Computed values

With BEEF-vdW, we obtain for ZnGeAsSb in Cc (remark: doubtful: it includes the strain energy of another functional's geometry) a formation energy of -0.1 eV per atom. Calculations on the gallium aluminum antimonide Ga2Al5Sb7 in R3m, #160 with AM05 yield a computed band gap of 0.7 eV. Experiment gives BAs (F-43m) a smallest direct gap of 4.12 eV (zinc blende, 300 K, spectroscopic ellipsometry). With HSE, we obtain for cubic BAs a computed smallest direct gap of 4.117 eV. With HSE, we obtain for the beryllium zinc mercury sulfide Be2ZnHgS4 in P-42m, #111 a computed band gap of 3.0 eV. With HSE, we obtain for the strontium magnesium palladium germanide SrMgPdGe2 in I-4m2, #119 a bulk modulus of 70 GPa. Calculations on the magnesium silver indium selenide Mg2AgInSe4 in Cm, #8 with SG4 yield a formation energy of -0.7 eV per atom. In the lab, Ba2LaRuO6 (P-1) shows an ordered moment of 1.96 μB (powder, for Ru, neutron diffraction). Calculations on the barium lanthanum ruthenium oxide Ba2LaRuO6 in P-1, #2 with GGA-PBEsol (remark: not the ground state) yield a largest spin moment on one atom of 1.666 μB. Calculations on VN2S6 in R3, #146 (+0.75% (0001) biaxial strain) with r2SCAN+D3(BJ) yield a strain normal to the (0001) plane of -0.171 %. Calculations on Hf3ZrSe5Te3 in P3m1, #156 with rev-vdW-DF2 (remark: doubtful: it includes the strain energy of another functional's geometry) yield a formation energy of -1.2 eV per atom. Calculations on MgZn4SeTe4 in Imm2 with r2SCAN+D3(BJ) yield a formation energy of -0.7 eV per atom. With PET-MAD-S 1.6 (machine-learned potential), we obtain for HgGaAsS in R3m a bulk modulus of 59 GPa. With DFT-LDA, we obtain for the W-Mo compound WMo3 in P4/nmm, #129 (remark: doubtful) a density of states within about 0.2 eV of the Fermi level of 0.534 states/eV per atom. Calculations on the Ni-Au-In compound NiAu2In in P4/mmm, #123 with HSE yield a bulk modulus of 129 GPa. Calculations on the Hf-Fe-Al compound Hf3FeAl4 in P4/mmm, #123 with HSE yield a formation energy of -0.2 eV per atom. Calculations on the Ru-Pd-Ni compound RuPdNi2 in P4/mmm, #123 with r²SCAN (remark: doubtful: a missing or small moment may come from starting with too little spin, or none) yield a density of 10.90 g/cm³, a mean distance to the nearest neighbour of 2.567 Å, a lattice constant a of 3.765 Å, a lattice constant c of 3.490 Å and a mean distance from the Ru site to its 12 nearest neighbours of 2.599 Å. With HSE, we obtain for Zn2SnO4 in I-42d a volume of 13 Å³ per atom. With MACE-MPA-0 (machine-learned potential), we obtain for the zinc tantalum oxide ZnTa2O6 in P4_2/mnm, #136 a formation energy of -2.7 eV per atom. Calculations on the Co-Al compound CoAl2 in Fm-3m, #225 (same cell size and shape as PtAl2) with vdW-DF-C09 yield a computed band gap of 0.0 eV. With MACE-MPA-0 (machine-learned potential), we obtain for HgZn4S2Se3 in R3m a bulk modulus of 57 GPa. Calculations on the Cu-Al compound CuAl4 in R-3m, #166 with optPBE-vdW yield a volume of 16 Å³ per atom. Calculations on Ge2As2S5 in P-3m1, #164 with DFT-LDA yield a volume of 19 Å³ per atom. With GGA-PBEsol, we obtain for the Ca-Pd-Ga compound CaPd2Ga3 in P6/mmm, #191 a bulk modulus of 103 GPa. Calculations on the indium gallium aluminum arsenide InGaAlAs3 in P3m1, #156 (+1.5% [0001] uniaxial strain) with PBEsol+D3(BJ) yield a computed smallest direct gap of 0.242 eV. With GGA-PBEsol, we obtain for GaAl2BP4 in P3m1, #156 (+1.5% (0001) biaxial strain) a strain normal to the (0001) plane of -0.587 %.